Calculated properties

[r2SCAN] CuAu-ordered GaP0.5As0.5, (001) in-plane biaxial strain of +1.5%: calculated bandgap = 1.33 eV; vs expt.: unstrained GaP0.5As0.5 (alloy, F-43m): band gap = 2.0 eV (300 K)
[LDA] ScCu2Al (Fm-3m, no. 225): calculated bandgap = 0.00 eV
[LDA] C15 ZrZn2 (Fd-3m, no. 227): calculated bandgap = 0.00 eV; vs expt.: band gap = 0 eV (a metal, no gap)
[GW (G0W0@PBE)] 2H-SnS2 (P-3m1), +1% biaxial strain in the (0001) plane: calculated bandgap = 1.85 eV; vs expt.: unstrained SnS2 (hexagonal, P-3m1): band gap = 2.3 eV
[HSE06] rock-salt lead telluride: calculated bandgap = 1.16 eV; vs expt.: band gap = 0.32 eV (rock salt, 300 K, earlier experiment)
[GW (G0W0@PBE)] rhombohedral KNbO3 (R3m), at 6 GPa: calculated bandgap = 3.14 eV
[r2SCAN] smithsonite (zinc carbonate): calculated bandgap = 4.34 eV
[HSE06@PBE] NaMgAs (P4/nmm, no. 129), (001) in-plane biaxial strain of +1%: calculated bandgap = 1.71 eV
[AM05] halite (sodium chloride), at 4 GPa: calculated bandgap = 5.53 eV; vs expt.: NaCl (rock-salt, Fm-3m) at ambient pressure: band gap = 8.5 eV (approximate)
[GW (G0W0@PBE)] zinc-blende gallium arsenide (F-43m, no. 216), at 1 GPa: calculated bandgap = 1.34 eV; vs expt.: GaAs (F-43m) at ambient pressure: band gap = 1.4 eV (300 K)
[HSE06@PBE] NaNCO (R3m, no. 160): calculated bandgap = 5.95 eV
[PBEsol] zinc-blende ZnO: calculated bandgap = 0.58 eV; vs expt.: band gap = 3.27 eV (zinc blende)
[r2SCAN] CoSn (Pm-3m, no. 221): calculated bandgap = 0.00 eV; vs expt.: CoSn (P6/mmm): band gap = 0 eV (metallic, no gap)
[HSE06] cristobalite-type boron arsenate: calculated bandgap = 6.71 eV
[r2SCAN] TaMo (P4/nmm, no. 129): calculated bandgap = 0.00 eV
[PBE] B1 strontium selenide: calculated bandgap = 2.16 eV; vs expt.: optical gap = 3.73 eV (NaCl type, 300 K, absorption edge)